Simulation summary

Within DD-RSH-CAM, InNbO4 (indium orthoniobate) (F-43m, No. 216) (at the lattice parameters of YNbO4) is found to have a calculated band gap of 8.49 eV.
Within LDA (VWN), AgCu2Ru3 (P3m1, No. 156) (at the lattice parameters of Ru3Ir2Ag) is found to have a calculated band gap of 0.00 eV.
ordered BeSe0.25S0.75 (Amm2, No. 38) was studied in PBEsol, where its calculated band gap equals 2.80 eV.
HfHgSe2 (P3m1, No. 156) (at the lattice parameters of HfHgS2) was studied in HSE06, where its calculated band gap equals 0.41 eV.
Within SCAN, S3Se3TiV2 (P3m1, No. 156) is found to have a calculated band gap of 0.00 eV.
Within HSE06, CaO4Zn3 (R-3m, No. 166) is found to have a calculated band gap of 3.30 eV.
Within HSE06, C6Ti5V (P-3m1, No. 164) is found to have a calculated band gap of 0.00 eV.
BiLu2O6Sc (R3, No. 146) was studied in HSE06, where its calculated band gap equals 4.16 eV.
Within HSE06, NiPtF6 (R-3) (+0.75% biaxial strain in the (10-10) plane) is found to have a calculated band gap of 4.41 eV.
Hf4Si4TaW3 (I-42m, No. 121) (-2.25% biaxial strain in (001), no Poisson relaxation) was studied in PBEsol, where its calculated band gap equals 0.00 eV.
C2TaV (P4/mmm, No. 123) was studied in PBEsol+DMFT, where its calculated band gap equals 0.00 eV.
Within TPSSh, AuK5P2 (R-3m, No. 166) is found to have a calculated band gap of 1.70 eV.
Within PBEsol, InGaSbP (Cm) is found to have a calculated band gap of 0.00 eV.
Cd2Rb2SnTe4 (C2/m, No. 12) (at the lattice parameters of Rb2SnZn2Te4) was studied in HSEsol, where its calculated band gap equals 1.42 eV.
Ca2Ni3As (R-3m) (on the lattice of Ca2Rh3As) was studied in r²SCAN+rVV10, where its calculated band gap equals 0.00 eV.
Within LDA, AlCu2Ti (Fm-3m, No. 225) (+0.8% equibiaxial strain in (001)) is found to have a calculated band gap of 0.00 eV.
Within optB86b-vdW, F3Na2Rb (Immm, No. 71) is found to have a calculated band gap of 5.69 eV.
Experiment gives unstrained WSe2 (P63/mmc) a band gap of 1.2 eV (indirect). 2H-tungsten(IV) selenide (P63/mmc, No. 194) (under +1.5% shear between [11-20] and [0001]) was studied in LDA (VWN), where its calculated band gap equals 0.94 eV.
MgAgSn (P63/mmc) was studied in rev-vdW-DF2, where its calculated band gap equals 0.00 eV.
Experimentally, unstrained PtTe (R-3m) has a band gap of 0 eV (a metal, no gap). Within r²SCAN+rVV10, PtTe (R-3m, No. 166) (+1.6% equibiaxial strain in (0001)) is found to have a calculated band gap of 0.00 eV.
Within CAM-B3LYP, 3R-copper(I) aluminate (+1% strain applied along the [0001] axis) is found to have a calculated band gap of 6.80 eV.
Li2O4SrTi (I-42m, No. 121) was studied in r²SCAN+SOC, where its calculated band gap equals 5.25 eV.
AlAsPTl (R3m, No. 160) was studied in N12-SX, where its calculated band gap equals 0.98 eV.
Within evGW@r²SCAN, AgInSeTe (I212121, No. 24) is found to have a calculated band gap of 0.81 eV.